Calculated properties

1. nickel monoboride (Cmcm): DFT (PBEsol) DOS within ~0.2 eV of EF 0.284 states/eV per atom, mean magnitude of the group velocity on the Fermi surface 4.543 10⁵ m/s, isotropically averaged Drude plasma energy 4.952 eV, ρ0λ averaged over transport directions 10.82 10⁻¹⁶ Ω m²
2. NaCl-type scandium monosulphide, uniaxial [110] strain of +0.75%: DFT (PBEsol) ρ 3.743 g/cc, mean nearest-neighbor separation 2.572 angstrom, distance from sulfur to the closest atom in its first coordination shell 2.572 angstrom, maximum first-shell bond length around sulfur 2.577 angstrom, mean lateral strain ε_lat -0.233 %; vs measured: unstrained ScS (Fm-3m): density = 3.59 g/cm³ (pycnometry)
3. CaCu2Si2 (I4/mmm): DFT (PBEsol) V/N 15.7 Å³/atom; vs measured: volume = 16.32 Å³/atom (diffraction)
4. wurtzite AlN (P63mc): HSE06@PBE theoretical minimum vertical band gap 5.539 eV; vs measured: band gap = 6.2 eV (adamantine, 300 K)
5. cubic sodium monosulfide: DFT (PBEsol) (remark: without LO-TO splitting) highest phonon wavenumber at q = 0 (without LO–TO splitting) 205 cm^-1
6. CuAl2-type CuIn2 (I4/mcm): DFT (PBEsol) formation enthalpy -0.01 eV per atom
7. calcium magnesium nitride (P-3m1), -2.4% (0001) biaxial strain, out-of-plane dimension fixed: HSE06 hybrid DFT theoretical VBM–CBM gap 3.62 eV; vs measured: unstrained CaMg2N2 (P-3m1): band gap = 3.25 eV (powder, optical reflectance)
8. BCa3N3 (P4/mmm), biaxially strained by -1.2% in the (001) plane: PBE+rVV10L strain energy per atom 2.517 meV atom⁻¹, mean in-plane normal stress in the tension-positive convention -2.254 GPa
9. Al2AsGaP2 (I-4m2): r2SCAN meta-GGA theoretical VBM–CBM gap 1.88 eV
10. InN3ScY (P3m1): PW91 theoretical VBM–CBM gap 1.19 eV
11. ordered Sc0.5In0.5N (P4/mmm): DFT (PBEsol) V/N 11.9 Å³/atom
12. Mo2PtW (P4/mmm): PET-OMat-S (machine-learned potential) bulk modulus 257 GPa
13. RhAg (P3m1): r2SCAN meta-GGA DOS within ~0.2 eV of EF 1.030 states/eV per atom, mean magnitude of the group velocity on the Fermi surface 3.522 10⁵ m/s, isotropically averaged Drude plasma energy 5.697 eV, intraband plasma energy for polarisation parallel to the basal plane 6.167 eV, c-axis Drude plasma frequency 4.616 eV, ρ0λ averaged over transport directions 8.543 10⁻¹⁶ Ω m²
14. L12 In3Sc, using the YIn3 cell parameters: vdW-DF-C09 DOS within ~0.2 eV of EF 0.490 states/eV per atom, mean magnitude of the group velocity on the Fermi surface 6.458 10⁵ m/s
15. AlB2-type zirconium boride, at 5 GPa: WC theoretical VBM–CBM gap 0.00 eV
16. CCaP2 (R-3m): SevenNet-l3i5 (machine-learned potential) (remark: doubtful: it relaxed to a cell whose proportions differ from the given one's by over 8%) V/N 26.9 Å³/atom